Task: estimate the DFT (r2SCAN) result for orthorhombic Ti2Zn3Si [Cmmm, No. 65].
Answer: enthalpy of formation -0.33 eV per atom

Experiment gives Mn2SiO4 (Pnma) a formation enthalpy of -1730.5 kJ/mol (298 K).
Q: What does r2SCAN+U+rVV10 give for orthorhombic Mn2SiO4 [Fddd, No. 70]?
A: The enthalpy of formation is -2.50 eV per atom.

Experiment gives SrSi2 (I41/amd) a formation enthalpy of -120.9 kJ/mol (298 K, Knudsen effusion mass spectrometry and weight loss).
Q: What does DFT (r2SCAN) give for orthorhombic SrSi2 [Pnma, No. 62]?
A: The enthalpy of formation is -0.39 eV per atom.

Experiment gives B2O3 (hexagonal, P3121) a formation enthalpy of -1273.5 kJ/mol (298 K).
Task: estimate the DFT (r2SCAN) result for monoclinic B2O3 [P2_1/m, No. 11].
Answer: enthalpy of formation -2.44 eV per atom

Q: What does r2SCAN+rVV10 give for triclinic Sb4B19O2N17Br5F [P1, No. 1]?
A: The enthalpy of formation is -1.33 eV per atom.

Q: What does DFT (r2SCAN) give for MnTc3O8 [C2/m]?
A: The enthalpy of formation is -1.76 eV per atom.

Task: estimate the DFT (r2SCAN) result for cubic Ti2MnCu [Fm-3m, No. 225].
Answer: enthalpy of formation -0.07 eV per atom

Task: estimate the hybrid DFT (HSE06) result for orthorhombic LaAuO3 [Pnma, No. 62].
Answer: enthalpy of formation -1.81 eV per atom

Q: What does DFT (r2SCAN) give for Ta2RuAu [P4/mmm]?
A: The enthalpy of formation is -0.19 eV per atom.

Q: What does r2SCAN+rVV10 give for triclinic ZrWTe4 [P-1, No. 2]?
A: The enthalpy of formation is -0.55 eV per atom.

Task: estimate the DFT (r2SCAN) result for monoclinic ZnGa2TiO6 [Cm, No. 8] (spin polarisation off).
Answer: enthalpy of formation -2.36 eV per atom

Q: What does r2SCAN+U give for tetragonal Cu2Au2O5 [I4_1/a, No. 88]?
A: The enthalpy of formation is -0.47 eV per atom.

Task: estimate the r2SCAN+U result for monoclinic Cu2FeGa3O8 [C2/m, No. 12].
Answer: enthalpy of formation -1.68 eV per atom

Q: What does DFT (r2SCAN) give for cubic Mn3NiC [Pm-3m, No. 221]?
A: The enthalpy of formation is -0.03 eV per atom.

Q: What does r2SCAN+rVV10 give for tetragonal Ti2AuZnSb3 [P4_2/mmc, No. 131]?
A: The enthalpy of formation is -0.24 eV per atom.

Task: estimate the r2SCAN+rVV10 result for IrI2Br2 [P-1] (no spin).
Answer: enthalpy of formation -0.25 eV per atom